{"compound": "Ca₂FeH₆", "space_group": "Fm-3m", "method": "DFT (r2SCAN)", "lowest zone-centre optic mode frequency (negative when imaginary) [cm-1]": 217.1}
{"compound": "Ta2VC3", "space_group": "P-6", "method": "vdW-DF-cx", "remark": "without LO-TO splitting", "maximum zone-center phonon frequency (no LO-TO splitting) [cm-1]": 817}
{"compound": "Sc5YN6", "space_group": "P4/mmm", "method": "DFT (r2SCAN)", "mean atomic volume [A^3/atom]": 12.1}
{"compound": "RuFe₂Ni", "space_group": "P4/mmm", "system": "+3% uniaxial strain along [001], other dimensions held", "method": "RPBE", "DOS within ~0.2 eV of E_F [states/eV per atom]": 1.548, "mean Fermi velocity ⟨v_F⟩ [10⁵ m/s]": 1.922, "electron spin polarization in an energy window around E_F [%]": -16.19, "highest spin magnetic moment among all atomic sites [Bohr magnetons]": 2.507}
{"compound": "MnZnSe₂", "space_group": "C2/m", "system": "+2% biaxial strain in the (001) plane", "method": "PET-OMat-S (machine-learned potential)", "E_strained − E_unstrained [meV/atom]": 5.537, "mean in-plane stress (negative in compression) [GPa]": 2.149}
{"compound": "marcasite-type NiAs₂", "method": "PET-OMat-S (machine-learned potential)", "formation energy [eV per atom]": -0.26}
{"compound": "CdZnSSe", "space_group": "P3m1", "system": "-0.5% biaxial strain in the (0001) plane", "method": "DFT-PBEsol", "E_strained − E_unstrained [meV/atom]": 0.369, "mean in-plane stress (negative in compression) [GPa]": -0.498}
{"compound": "GaAlP₂", "space_group": "Cm", "system": "-2.25% uniaxial strain along [010]", "method": "SevenNet-0 (machine-learned potential)", "E_strained − E_unstrained [meV/atom]": 2.692, "tension-positive uniaxial stress [GPa]": -1.866}
{"compound": "Ti2Sn2ReSe10", "system": "sheet", "method": "DFT-PBE", "work function φ [eV]": 5.52}
{"compound": "cubic PbHfO₃", "space_group": "Pm-3m", "method": "TPSS", "calculated VBM–CBM gap [eV]": 2.47, "experimental value": "PbHfO3 (perovskite, Pbam): band gap 3.4 eV (optical measurement)"}
{"compound": "KLi₃GeO₄", "space_group": "P-1", "system": "-1.5% biaxial strain in the (001) plane", "method": "DFT-PBEsol", "calculated VBM–CBM gap [eV]": 3.67}
{"compound": "BiSbO₄", "space_group": "P-1", "system": "at 5 GPa", "method": "HSE06@PBE", "calculated lowest direct bandgap [eV]": 3.382}